DFT results

We ran DFT (r2SCAN) on the potassium thallium aluminum chloride KTlAl2Cl8 [Cmmm, no. 65] and found that its calculated E_gap is 4.50 eV.
We ran DFT (PBE) on Pb3Sn2Se2Te3 [I4mm, no. 107] and found that its formation energy from the elements is -0.40 eV/atom.
When Pb4Se3S [Pm-3m, no. 221] is calculated with DFT (PBE), the VRH shear modulus G is 27.06 GPa, the polycrystalline Young's modulus (Hill) is 68.24 GPa, the c11 is 114.5 GPa, the c12 is 14.15 GPa and the c44 is 17.43 GPa.
When zinc-blende HgSe ((111)-plane biaxial strain: +1.2%) is calculated with DFT (PBEsol), the strain energy is 2.034 meV per atom and the half-trace of the in-plane stress tensor (compression negative) is 1.000 GPa.
We ran DFT (PBEsol) on the magnesium zinc oxide Mg4ZnO5 [R-3m, no. 166] (remark: doubtful: it includes the strain energy of another functional's geometry) and found that its formation energy from the elements is -2.53 eV/atom.
We ran PBE+SOC on the Ag-Hg-Sn compound Ag3Hg3Sn2 [Pmm2, no. 25] (remark: doubtful: it includes the strain energy of another functional's geometry) and found that its formation energy from the elements is -0.08 eV/atom.
When zinc-blende SiGe is calculated with vdW-DF-cx, the calculated Eg (direct) is 1.434 eV.
When Cd2HgZnSe4 [Cm] (-2% biaxial strain in the (001) plane) is calculated with DFT (PBE), the maximum first-shell bond length around mercury is 2.718 Å and the perpendicular strain ε⊥ along the (001) normal is 2.265 %.
We ran DFT (PBE) on the copper gallium aluminum selenide Cu2GaAlSe4 [I-4, no. 82] (under uniaxial strain of -1.5% in the [001] direction, other dimensions fixed) and found that its CBM effective mass is 0.07 m_e.
When MgSiO3 [C2/m] (-3% biaxial strain in the (100) plane) is calculated with rigid-ion Morse (force field) (remark: without LO-TO splitting), the top zone-centre optical mode is 967 cm-1. In the lab, unstrained MgSiO3 (R-3) shows a highest zone-centre phonon of 802 cm⁻¹ (powder, 293 K, Raman spectroscopy).
When NaBiS2 [R-3m] (-1.6% biaxial strain in the (0001) plane) is calculated with DFT (PBE), the volume is 23.9 Å3/atom.
We ran DFT (PBEsol) on Zn2SeS [P6_3mc, no. 186] and found that its low-frequency dielectric constant is 9.6.